First-principles data

3C-SiC, under uniaxial strain of -2.4% in the [001] direction; PBE0; theoretical min. direct gap: 6.522 eV [observed: unstrained SiC (3C, F-43m): smallest direct gap 6.0 eV (298 K)]
BaCaTi<sub>2</sub>O<sub>6</sub> in Fm-3m, no. 225, +3% (110) biaxial strain; GGA-PBEsol; theoretical min. direct gap: 1.601 eV
ScGaAl<sub>2</sub>N<sub>4</sub> in Cm, no. 8, pressure: 7.5 GPa; GGA-PBEsol; theoretical min. direct gap: 3.375 eV
HfTiO4 in P-4m2; GGA-PBE; theoretical min. direct gap: 2.439 eV
Pb<sub>6</sub>SSe<sub>5</sub> in C2/m, no. 12; r2SCAN+rVV10; theoretical min. direct gap: 0.698 eV
TaVO5 in Pm; DFT-LDA (remark: doubtful); theoretical min. direct gap: 1.234 eV
3R-CuInO<sub>2</sub>; PBE0; theoretical min. direct gap: 3.150 eV
2H-WSe<sub>2</sub>; PBE0; theoretical min. direct gap: 2.735 eV [observed: smallest direct gap 1.62 eV (spectroscopic ellipsometry)]
GeSi3O8 in C2, -3% uniaxial strain along [001], other dimensions held; DFT-LDA; theoretical min. direct gap: 4.651 eV
Ga2PAs in Pmn21, +1% biaxial strain in the (001) plane; mBJ; theoretical min. direct gap: 2.066 eV [observed: GaP0.5As0.5 (alloy, F-43m): smallest direct gap 2.04 eV (polycrystal, 1e+17 carriers per cm³, 300 K, electroreflectance)]
YAlO<sub>3</sub> in R-3, no. 148; GGA-PBEsol; theoretical min. direct gap: 4.814 eV
In<sub>3</sub>AlSb<sub>4</sub> in Pmm2, no. 25, +1.5% (100) biaxial strain; revTPSS (remark: doubtful: the gap is so narrow that the bands may be crossed or inverted); theoretical min. direct gap: 0.131 eV